First-principles data

Compound; Symmetry; Functional; Volume [Å³ per atom]; measured
TmNb2B6; P6/mmm; r2SCAN meta-GGA; 10; -
NiAsSe3; C2/m, monoclinic; r²SCAN+rVV10; 22; -
Zr4In2N; I41/amd; r2SCAN meta-GGA; 20; -
RhAsSe; P2_13, cubic; r²SCAN+rVV10; 18; -
MnTiSe4; P2/m; optB88-vdW; 22; -
CaCd2P2; P-3m1; r²SCAN+rVV10; 22; volume = 22.28 Å³/atom (diffraction)
Hg24Zn7TcSe32; I-42m; r²SCAN+rVV10; 27; -
Zr4SiTe2; Pnma, orthorhombic; r2SCAN meta-GGA; 22; -
Ga15In16WSb32; I-4m2, tetragonal; r²SCAN+rVV10; 32; -
Sn3In2Ba3; Cmcm, orthorhombic; r²SCAN+rVV10; 34; -
Mg2K2O3; P2_1/c, monoclinic; r2SCAN meta-GGA; 15; -
ScZnAl2; P4/mmm; r2SCAN meta-GGA; 17; -
alpha-V2Zn3O8; -; HSE06 hybrid DFT; 11; -
KHf2As3O12; R-3c, rhombohedral; r2SCAN meta-GGA; 16; -
Ag2HgSiO4; I-4; HSE06 hybrid DFT; 14; -
Hg2Th; P6_3/mmc, hexagonal; r2SCAN meta-GGA; 26; volume = 25.12 Å³/atom (diffraction)